DFT results

| crystal | space group | system | measured | method | V/N [Å³ per atom] |
|---|---|---|---|---|---|
| Au3PSe4 | I-42m | - | - | r2SCAN | 24.5 |
| AgSbO | Pnma | - | - | r2SCAN | 21.2 |
| CdLi<sub>2</sub>STe | P3m1 | (0001) plane strained biaxially by +3% | - | PBEsol | 22.5 |
| indium(II) oxide | P4<sub>1</sub>2<sub>1</sub>2 | - | - | r2SCAN | 22.0 |
| Ni<sub>15</sub>CoFe<sub>4</sub> | P4/mmm | -2% uniaxial deformation along [110] | - | MEAM (force field) | 11.1 |
| Ag<sub>2</sub>BeGeTe<sub>3</sub>S | P1 | - | - | MACE-MPA-0 (machine-learned potential) | 26.8 |
| GaIn<sub>5</sub>P<sub>4</sub>Sb<sub>2</sub> | Pmm2 | (010) plane strained biaxially by +0.8% | - | PBEsol | 27.5 |
| FeLuGe<sub>2</sub> | Cmcm | (001) plane strained biaxially by -3% | - | HSE06 | 16.9 |
| β-wolfram | - | -0.5% uniaxial deformation along [110] | unstrained W (Pm-3n): volume = 16.42 Å³/atom (diffraction) | GFN1-xTB (tight binding) | 17.7 |
| antimony(III) iodide | P-31m | - | SbI3 (R-3): volume = 42.20 Å³/atom (diffraction) | BEEF-vdW | 47.7 |
| ZnNaRb<sub>2</sub>F<sub>6</sub> | Fm-3m | - | - | r2SCAN | 14.9 |
| Y3Ga5O12 | Ia-3d | - | volume = 11.55 Å³/atom (diffraction) | PBEsol | 11.5 |
| SnCdCu<sub>2</sub>SeTe<sub>3</sub> | Cm | - | - | r2SCAN | 28.8 |
| NiAs-type PtSb | P63/mmc | - | volume = 20.10 Å³/atom (diffraction) | PET-OMat-S (machine-learned potential) | 21.4 |
| Be2 Cu1 Ga1 Te4 | I$\bar{4}$2m | - | - | HSE06 | 24.8 |
| Ti2NbSn | P42/mmc | - | - | r2SCAN+rVV10 | 18.1 |